Simulation summary

crystal  symmetry  system  method  remark  result  experiment
rhombohedral BaTiO3  R3m  -1.5% biaxial strain in the (0001) plane  DFT (PBE)  doubtful: the result may have an error that comes from the set-up or the analysis  hole mass (harmonic mean over directions) 1.209 m_e  -
tetragonal NiAl₇  #139  -  DFT-LDA  -  density of states within about 0.2 eV of the Fermi level 0.318 states/eV per atom  -
NiAs-type MoN  -  +1.5% biaxial strain parallel to (0001)  SevenNet-0 (machine-learned potential)  -  energy relative to the unstrained cell 7.930 meV/atom; mean in-plane stress, positive in tension 8.315 GPa  -
trigonal MgZnO₂  #156  uniaxial [0001] strain of +1.5%  PBE0@PBE  -  computed band gap 4.09 eV  Mg0.5Zn0.5O (alloy): band gap 4.5 eV (film, metastable solid solution)
Ba2ZrTiO6  P4mm  -  DFT-LDA  -  computed smallest direct gap 1.943 eV  -
KTaS3  R3m  at 6 GPa  DFT (PBEsol)  -  volume 21.0 Å³/atom  -
orthorhombic FeNiB₂  #38  -1% biaxial strain parallel to (001)  PW91  -  magnetic moment 0.24 μB/atom  -
orthorhombic WTi₃Te₈  #44  -  PET-OMAD-S (machine-learned potential)  doubtful: it includes the strain energy of another functional's geometry  formation energy -0.46 eV/atom  -
orthorhombic NaNbO₃  #38  -  PW91  -  volume 12.7 Å³/atom  NaNbO3 (Pbcm): volume 11.88 Å³/atom (diffraction)
TlCaF3  Pm-3m  on the lattice of CsCaF3  GW (G₀W₀@PBE)  -  computed smallest direct gap 7.032 eV  -
hexagonal NbWS₂Se₂  #187  P = 2 GPa  DFT (PBE)  -  computed band gap 0.00 eV  -
trigonal Zn₂SeTe  #156  uniaxial [0001] strain of -1.2%  PBE+D3(BJ)  -  hole mass (harmonic mean over directions) 0.278 m_e  -
orthorhombic Zr₂TaNb₂N₅  #44  uniaxial [100] strain of +1%  SevenNet-l3i5 (machine-learned potential)  -  volume 11.5 Å³/atom  -
orthorhombic BaCaTi₂O₆  #25  uniaxial [010] strain of +1.5%  r2SCAN meta-GGA  -  computed smallest direct gap 2.643 eV  -
MoReTe4  -  sheet, +2.4% uniaxial strain along a shortest lattice vector, other dimensions held  DFT-LDA  -  density of states within about 0.2 eV of the Fermi level 0.384 states/eV per atom  -
InAlO3  I4/mcm  -  MACE-MPA-0 (machine-learned potential)  -  volume 10.2 Å³/atom  -
hexagonal WMoS₂Te₂  #187  -1.6% biaxial strain parallel to (0001)  rVV10  -  strain normal to the (0001) plane 0.844 %  -
trigonal SnSi₃  #156  using the GeSi₃ cell parameters  DFT (PBE)  -  lowest optical phonon at the zone centre (negative if imaginary) 35.99 cm⁻¹  -
tetragonal ErMn₂F₈  #121  -  PBE+U  -  volume 12.8 Å³/atom  -
orthorhombic BaSrTi₂O₆  #38  +2% biaxial strain parallel to (001)  rigid-ion Morse (force field)  doubtful  energy relative to the unstrained cell 10.36 meV/atom; mean in-plane stress, positive in tension 6.464 GPa  -
Co5Cu3  Fmm2  -  revPBE  doubtful: it includes the strain energy of another functional's geometry  formation energy 0.18 eV/atom  -
monoclinic CdZnO₂  #8  -  DFT (PBE)  -  lattice constant a 11.37 Å; lattice constant b 3.410 Å; lattice constant c 6.015 Å; density 6.060 g/cm³; mean distance to the nearest neighbour 2.051 Å; β of the conventional cell 99.72 °  -
monoclinic ScCu₂InO₄  #12  +3.6% biaxial strain parallel to (100)  SevenNet-0 (machine-learned potential)  -  volume 14.4 Å³/atom  -
rhombohedral ScGaAl₂O₆  #146  -  DFT (PBE)  -  density 4.452 g/cm³; mean distance to the nearest neighbour 1.928 Å; lattice constant a 5.032 Å; lattice constant c 13.50 Å; mean distance from the Sc site to its 6 nearest neighbours 2.120 Å  -